orthorhombic Ag₂S₂SeTe(010) [Cmc2₁, no. 36], 8.4 Å thick film | r2SCAN meta-GGA | E_vac − E_VBM: 5.46 eV
ZrNH [F-43m], (110) surface, 7.0 Å film | r2SCAN meta-GGA | E_vac − E_VBM: 4.51 eV
orthorhombic KIO₂F₂ (potassium difluoroiodate) [Pca2₁, no. 29], (100) slab, 8.3 Å thick film | r2SCAN meta-GGA | E_vac − E_VBM: 6.82 eV
Mg3BN3 [P4/mmm], (110) surface, 10.9 Å film | DFT-LDA | E_vac − E_VBM: 4.02 eV
CaIrO3-type magnesium metagermanate(110), 10.8 Å thick film | r2SCAN meta-GGA | E_vac − E_VBM: 6.64 eV
orthorhombic Cd₄HgS₄Se(010) [Imm2, no. 44], 8.3 Å thick film | HISS | E_vac − E_VBM: 6.40 eV
UB2O6, sheet | HSE06 hybrid DFT | E_vac − E_VBM: 9.30 eV
orthorhombic Al₃As₅B₂(100) [Imm2, no. 44], 5.6 Å thick film | HISS | E_vac − E_VBM: 5.85 eV
Sn3Ge2Si [I-4m2], (100) surface, 6.5 Å film, hydrogen-capped | r2SCAN meta-GGA | E_vac − E_VBM: 4.77 eV
LiO₆Si₂V pyroxene(001), 9.9 Å thick film | r²SCAN+D3(BJ) | E_vac − E_VBM: 5.44 eV
bialkali antimonide CsK₂Sb(110), 12.1 Å thick film | r2SCAN meta-GGA | E_vac − E_VBM: 2.57 eV; vs experiment: CsK2Sb (Fm-3m): ionisation energy 1.93 eV (film, photoemission spectral response)
CKNS, slab model of the (010) surface, ~13 Å thick, outermost S replaced by O | MS2 | E_vac − E_VBM: 5.79 eV
tetragonal CaFSe₂Y(100) [P4/nmm, no. 129], 4.0 Å thick film | BEEF-vdW | E_vac − E_VBM: 5.46 eV
monoclinic MoSSe₃W [P2/m, no. 10], 2D slab, 2-layer slab | HSE06+D3 | E_vac − E_VBM: 5.82 eV
NaO2 [Pa-3], (110) surface, 7.7 Å film | HSE06 hybrid DFT | E_vac − E_VBM: 5.12 eV
Sr2Bi2O2Se3 [C2/m], (010) surface, 8.1 Å film | HSE06 hybrid DFT | E_vac − E_VBM: 4.91 eV